Calculated properties

PBE run on VGeO₄(0 1 0) slab in Cmmm, 12.9 Å slab finished: density of states within about 0.2 eV of the Fermi energy = 0.342 states/eV per atom, spin polarization near the Fermi level = 96.14 %, largest local magnetic moment (spin contribution) = 1.105 Bohr magnetons
PBE run on Ta₂NbV₂C₅(0 1 0) slab in Immm, 8.8 Å slab finished: density of states within about 0.2 eV of the Fermi energy = 0.479 states/eV per atom
PBE run on NiCoFe₂ in P4/mmm finished: density of states within about 0.2 eV of the Fermi energy = 1.125 states/eV per atom, mean Fermi speed = 2.462 10⁵ m/s, spin polarization near the Fermi level = -74.83 %, largest local magnetic moment (spin contribution) = 2.649 Bohr magnetons
PBE run on B19 PtTi(1 0 0) slab in Pmma, 9.3 Å slab finished: density of states within about 0.2 eV of the Fermi energy = 1.249 states/eV per atom
PBE run on AuCu(0 1 0) slab in C2/m, 5.5 Å slab finished: density of states within about 0.2 eV of the Fermi energy = 0.271 states/eV per atom
PW91 run on IrMo(11-20) slab in P-6m2, 5.5 Å slab finished: density of states within about 0.2 eV of the Fermi energy = 1.121 states/eV per atom
PBE+D3(BJ) run on fully lithiated graphite (LiC₆), (10-10) face, 7.5 Å slab finished: density of states within about 0.2 eV of the Fermi energy = 0.307 states/eV per atom
PBE run on Ir₂P (diiridium phosphide), thin film exposing the (111) face, thickness ~10 Å, Ru replacing the outermost Ir atoms finished: density of states within about 0.2 eV of the Fermi energy = 0.800 states/eV per atom
PW91 run on Pd (palladium) in Fm-3m, (0 0 1) face, 11.6 Å slab finished: density of states within about 0.2 eV of the Fermi energy = 2.099 states/eV per atom
r2SCAN run on CaSb₂ (calcium diantimonide) in P2₁/m, (0 1 0) face, 8.6 Å slab (remark: doubtful) finished: density of states within about 0.2 eV of the Fermi energy = 0.449 states/eV per atom
PBEsol run on Al₄Ag₃(1 0 0) slab in C2/m, 17.2 Å slab finished: density of states within about 0.2 eV of the Fermi energy = 0.408 states/eV per atom
PBE+D3(BJ) run on CuSnO2 in P4mm, sheet, 3 layers (remark: doubtful) finished: density of states within about 0.2 eV of the Fermi energy = 0.349 states/eV per atom
r2SCAN run on NbW2Mo3 in C2/m, (100) surface, 14.2 Å film finished: density of states within about 0.2 eV of the Fermi energy = 0.635 states/eV per atom
r2SCAN run on NiIrTi₂Si₂(1 0 0) slab in Pmn2₁, 3.7 Å slab finished: density of states within about 0.2 eV of the Fermi energy = 0.910 states/eV per atom
PBE+D3(BJ) run on α-titanium(III) chloride finished: density of states within about 0.2 eV of the Fermi energy = 0.663 states/eV per atom, spin polarization near the Fermi level = 99.98 %, largest local magnetic moment (spin contribution) = 0.739 Bohr magnetons
r2SCAN run on GaIn₂AsSb₂(0 1 0) slab in Imm2, 8.6 Å slab (remark: doubtful) finished: density of states within about 0.2 eV of the Fermi energy = 0.528 states/eV per atom
rev-vdW-DF2 run on LiFeI4 in C2/m, sheet, 2 layers finished: density of states within about 0.2 eV of the Fermi energy = 0.944 states/eV per atom, spin polarization near the Fermi level = -18.80 %, largest local magnetic moment (spin contribution) = 3.413 Bohr magnetons
rev-vdW-DF2 run on AlSc₂(11-20) slab in P6₃/mmc, 4.9 Å slab finished: density of states within about 0.2 eV of the Fermi energy = 1.901 states/eV per atom
PBE run on Ru, (0001) film, about 9 Å thick, with Ni for the outermost Ru finished: density of states within about 0.2 eV of the Fermi energy = 1.528 states/eV per atom
PBE run on MoHfN₂(11-20) slab in P-6m2, 8.9 Å slab finished: density of states within about 0.2 eV of the Fermi energy = 0.608 states/eV per atom
PBEsol run on rutile-type ruthenium(IV) oxide finished: density of states within about 0.2 eV of the Fermi energy = 0.599 states/eV per atom
LDA run on Zr2WTiSe8 in C2/m, sheet, 1 layer (remark: doubtful) finished: density of states within about 0.2 eV of the Fermi energy = 0.512 states/eV per atom
PBE run on MoW₂Si₆(0 0 1) slab in C2/m, 8.9 Å slab finished: density of states within about 0.2 eV of the Fermi energy = 0.490 states/eV per atom
LDA run on NiPt in R-3m finished: density of states within about 0.2 eV of the Fermi energy = 1.591 states/eV per atom, mean Fermi speed = 3.194 10⁵ m/s, spin polarization near the Fermi level = -61.51 %, largest local magnetic moment (spin contribution) = 0.736 Bohr magnetons; vs measured: Ni0.5Pt0.5 (alloy, Fm-3m): ordered moment 0.28 μB (for Ni, magnetic diffuse neutron scattering)
PBEsol run on NbTaCN(11-20) slab in R-3m, 7.8 Å slab finished: density of states within about 0.2 eV of the Fermi energy = 0.426 states/eV per atom
PW91 run on CuAg₂Co in C2/m finished: density of states within about 0.2 eV of the Fermi energy = 0.892 states/eV per atom, mean Fermi speed = 2.901 10⁵ m/s, spin polarization near the Fermi level = -69.24 %, largest local magnetic moment (spin contribution) = 1.698 Bohr magnetons
PBE run on C11b niobium disilicide(1 0 0) slab, 8.2 Å slab finished: density of states within about 0.2 eV of the Fermi energy = 0.528 states/eV per atom
optB88-vdW run on ZrHfS₂Te₂ in Pm finished: density of states within about 0.2 eV of the Fermi energy = 0.153 states/eV per atom
PBE run on Ni₂SiGe(0 1 0) slab in Pmc2₁, 11.3 Å slab finished: density of states within about 0.2 eV of the Fermi energy = 0.518 states/eV per atom
PBEsol run on orthorhombic platinum silicide(0 1 0) slab in Pnma, 7.2 Å slab finished: density of states within about 0.2 eV of the Fermi energy = 0.373 states/eV per atom
rev-vdW-DF2 run on Ta₃Hf₂(1 0 0) slab in C2/m, 6.9 Å slab finished: density of states within about 0.2 eV of the Fermi energy = 1.377 states/eV per atom
PBE run on ThCr2Si2-type Pd₂BaAs₂ in I4/mmm finished: density of states within about 0.2 eV of the Fermi energy = 0.426 states/eV per atom